r²SCAN+D3(BJ)-ATM predicts that orthorhombic zirconium molybdate has a mean atomic volume of 18.0 Å³/atom. In experiments on it, the volume is 17.87 Å³/atom (diffraction).

LDA gives LiRbSe in P4/nmm, no. 129 a mean atomic volume of 24.5 Å³/atom.

PET-MAD-S 1.6 (machine-learned potential) predicts that monoclinic copper germanium sulfide in Cc, no. 9 (under uniaxial strain of +0.8% in the [001] direction) has a mean atomic volume of 18.3 Å³/atom.

r²SCAN predicts that Sb$_{2}$S$_{3}$ (antimony trisulfide) in Fdd2, no. 43 (remark: doubtful: it relaxed to a cell whose proportions differ from the given one's by over 8%) has a mean atomic volume of 28.2 Å³/atom. As measured, Sb2S3 (Pnma) has a volume of 24.16 Å³/atom (diffraction).

HSE gives Na$_{2}$S (sodium sulfide) in Pnma, no. 62 a mean atomic volume of 21.3 Å³/atom. Experimentally, Na2S (Fm-3m) has a volume of 23.39 Å³/atom (diffraction).

r²SCAN predicts that Sc$_{2}$Y$_{2}$As$_{3}$S in Cmmm, no. 65 has a mean atomic volume of 22.1 Å³/atom.

r²SCAN gives Sn$_{3}$Mg$_{5}$Se$_{8}$ in R-3m, no. 166 a mean atomic volume of 23.4 Å³/atom.

MACE-MPA-0 (machine-learned potential) predicts that Al$_{3}$GaSb$_{3}$As in R3m, no. 160 has a mean atomic volume of 28.1 Å³/atom.

LDA gives AlTe (aluminum monotelluride) in R3m, no. 160 (under 1.5 GPa pressure) a mean atomic volume of 28.4 Å³/atom.

r²SCAN gives ScYN$_{2}$ in Cmmm, no. 65 a mean atomic volume of 13.1 Å³/atom.

optB88-vdW gives YPd2Al in R-3m a mean atomic volume of 19.0 Å³/atom.

GGA-PBEsol predicts that SnZnAg$_{2}$S$_{3}$Se in Cm, no. 8 has a mean atomic volume of 23.0 Å³/atom.

mBEEF predicts that CdZnSrF$_{6}$ in P312, no. 149 ((0001)-plane biaxial strain: +1%) has a mean atomic volume of 15.9 Å³/atom.

r²SCAN+D3(BJ)-ATM predicts that SrGa$_{2}$O$_{4}$ (strontium gallate) in Pnma, no. 62 has a mean atomic volume of 10.9 Å³/atom. When SrGa2O4 (P21/c) is measured, the volume is 14.42 Å³/atom (diffraction).

HSE12s predicts that Hf$_{2}$B in R-3m, no. 166 has a mean atomic volume of 16.4 Å³/atom.

GGA-PBEsol predicts that LiInO2 in R3m has a mean atomic volume of 11.5 Å³/atom.

HSE12s+SOC predicts that LaNi3ZnAl in P2/m has a mean atomic volume of 15.7 Å³/atom.

r²SCAN+SOC gives CuZr$_{2}$As$_{4}$ in P-4m2, no. 115 ((001)-plane biaxial strain: -1.5%) a mean atomic volume of 18.3 Å³/atom.

GGA-PBEsol predicts that NbAsP in P-1, no. 2 has a mean atomic volume of 16.8 Å³/atom.

HSE12 gives CV2 in P-3m1 (+1% uniaxial strain along [0001]) a mean atomic volume of 10.5 Å³/atom. As measured, unstrained CV2 (Pbcn) has a volume of 10.99 Å³/atom (diffraction).

r²SCAN gives Rb4HCl2Br in P2/m a mean atomic volume of 36.1 Å³/atom.

PET-OMat-S (machine-learned potential) gives Rh$_{2}$W in Immm, no. 71 a mean atomic volume of 14.7 Å³/atom.

GGA-PBEsol predicts that AgAlS$_{2}$ (silver aluminum sulfide) in R-3m, no. 166 (under uniaxial strain of -2.4% in the [1-100] direction) has a mean atomic volume of 19.0 Å³/atom. Experiment gives unstrained AgAlS2 (P3m1) a volume of 18.14 Å³/atom (diffraction).

r²SCAN+D3(BJ) gives TeAsBr in P3m1 a mean atomic volume of 28.7 Å³/atom.

r²SCAN-L predicts that AuRu$_{2}$Y$_{3}$ in P4/mmm, no. 123 (under uniaxial strain of -1.5% in the [100] direction) has a mean atomic volume of 20.8 Å³/atom.

PET-OMat-S+D3(BJ) (machine-learned potential) predicts that CuPt-type In$_{0.5}$Al$_{0.5}$P ((0001)-plane biaxial strain: -3%) has a mean atomic volume of 21.8 Å³/atom.

LDA gives Pb$_{2}$Cs$_{2}$O$_{3}$ in I2$_{1}$3, no. 199 a mean atomic volume of 25.0 Å³/atom.

GGA-PBEsol predicts that GaCdSbTe in R3m, no. 160 ((0001)-plane biaxial strain: +0.75%) has a mean atomic volume of 31.6 Å³/atom.

GGA-PBEsol gives CoSi (cobalt monosilicide) in Pnma, no. 62 (under uniaxial strain of -0.5% in the [010] direction) a mean atomic volume of 11.3 Å³/atom.

r²SCAN+SOC gives Hf2ZrRh6Ga3 in Immm a mean atomic volume of 15.4 Å³/atom.

GGA-PBEsol gives GaPtBa in P4/nmm, no. 129 a mean atomic volume of 26.7 Å³/atom.

HSE predicts that Al$_{3}$CoRu$_{2}$ in Cmmm, no. 65 has a mean atomic volume of 12.6 Å³/atom.